PBE run on A15 Nb3Sn finished: c33 = 214 GPa, c44 = 26.0 GPa, c66 = 26.0 GPa [measured: C44 = 40.8 GPa (300 K)]
mBJ run on monoclinic Na2Zn3(SeO3)4 (C2/c), at the r²SCAN equilibrium geometry finished: computed band-gap energy = 4.83 eV
PBE+D3 run on monoclinic CsCdInTe3 (C2/c) finished: a-axis lattice constant = 12.566 angstrom, unit-cell edge length b = 12.566 angstrom, unit-cell edge length c = 24.583 angstrom, crystallographic angle β = 97.38 °
HSE06+D3 run on TaNi3 (P21/m) finished: a-axis lattice constant = 4.438 angstrom, unit-cell edge length b = 4.983 angstrom, unit-cell edge length c = 8.452 angstrom, crystallographic angle β = 100.96 ° [measured: a = 4.532, b = 5.125, c = 8.632 Å (quoted cell, on the paper's own axes)]
PBE run on Cs2ZnSn3Se8 (P212121) (remark: it relaxed far from the starting structure) finished: computed band-gap energy = 1.26 eV [measured: band gap = 2.12 eV (orthorhombic)]
revPBE+D3 run on cubic Laves phase GdAl2 finished: m_spin(Gd) = 7.17 Bohr magnetons
LDA run on Gd3Ga5O12 (Ia-3d) (remark: in its own antiferromagnetic order) finished: magnetic moment = 0.00 Bohr magnetons per atom
r²SCAN+rVV10 run on spinel ZnGa2O4 (Fd-3m) (remark: the highest of several) finished: longitudinal-optical (LO) phonon frequency at the Brillouin zone center = 676 cm-1
r²SCAN+D3 run on Ti2AlN MAX phase finished: volume per atom = 12.8 Å³ per atom
r²SCAN+D3 run on half-Heusler TiCoSn finished: ΔHf = -0.30 eV per atom
HSE06 run on rhombohedral Ba3V2O8 (R-3m) finished: a-axis lattice constant = 5.806 angstrom, unit-cell edge length c = 21.255 angstrom [measured: a = 5.773, c = 21.339 Å (diffraction)]
revPBE run on BaTe4O9 (C2/c) finished: ΔHf = -1.22 eV per atom
r²SCAN run on brucite Mg(OH)2 (P-3m1), r2SCAN+rVV10 optimized structure finished: electronic part of the relative permittivity (εel) = 2.53 [measured: electronic permittivity = 2.5 (brucite, single crystal, along c, square of measured refractive index)]
SCAN run on tetragonal BaC2 (I4/mmm) finished: a-axis lattice constant = 4.367 angstrom, unit-cell edge length c = 7.230 angstrom [measured: a = 4.4, c = 7.04 Å (CaC2 type)]
LAK run on monoclinic TaCl5 (C2/m) finished: computed band-gap energy = 3.17 eV
vdW-DF2 run on rhombohedral Bi2Te3 finished: B0 = 21 GPa [measured: bulk modulus = 28.1 GPa (powder, equation-of-state fit below 3.2 GPa)]